Formula & Space group & Case & Method & Result & observed \\
\hline
CaO3W & Imma, no. 74 & - & DFT (r2SCAN) & cell volume per atom 12.0 Å3/atom & - \\
MoO8Ti2Zr & P422, no. 89 & - & CHGNet 0.3.0 (machine-learned potential) & Hill shear modulus 39.32 GPa; Hill-averaged Young's modulus 111.8 GPa; elastic constant C11 309.9 GPa; elastic constant C12 211.3 GPa; elastic constant C13 174.3 GPa; elastic constant C33 393.8 GPa & - \\
niobium digermanide & I4/mmm, no. 139 & (001) biaxial strain, ε = +1.5% & vdW-DF2 & cell volume per atom 18.7 Å3/atom & - \\
N8SiSn5 & R-3m, no. 166 & - & AK13 & direction-averaged hole mass mh (harmonic mean) 0.947 m_0 & - \\
AlCo3IrTi3 & C2221, no. 20 & - & hybrid DFT (HSE06) & DOS within ~0.4 eV of EF 0.267 states/eV per atom; spin polarisation near the Fermi level 90.32 %; maximum local spin moment 1.701 Bohr magnetons & - \\
C8O4Se2 & Pca21, no. 29 & in the unit cell of C8O4S2 & revPBE0+SOC & calculated smallest direct gap 2.815 eV & - \\
C11H24Cl6In2Te2 & P-1, no. 2 & - & rVV10 & incompressibility 11 GPa & - \\
L21 AlCo2Nb & - & external pressure of 8 GPa & GAM & total magnetic moment per atom 0.50 μB per atom & AlCo2Nb (Fm-3m) at ambient pressure: saturation moment per atom = 0.3375 μB \\
RbMgCuTe2 & I-4m2 & +3% uniaxial strain along [110] & PET-OMAD-S (machine-learned potential) & strain-induced change in total energy 2.145 meV/atom; uniaxial stress (+ tensile, − compressive) 0.757 GPa & - \\
LaAu2Zn2 & I4/mmm & - & DFT (r2SCAN) & DOS within ~0.2 eV of EF 0.553 states/eV per atom & - \\
AuNi9Sn2 & P4/mmm, no. 123 & - & DFT (PBEsol) & lowest Γ-point phonon frequency excluding acoustic modes (imaginary reported as negative) 80.82 1/cm & - \\
CuPdZn4 & C2/m, no. 12 & - & DFT (r2SCAN) & calculated E_gap 0.00 eV & - \\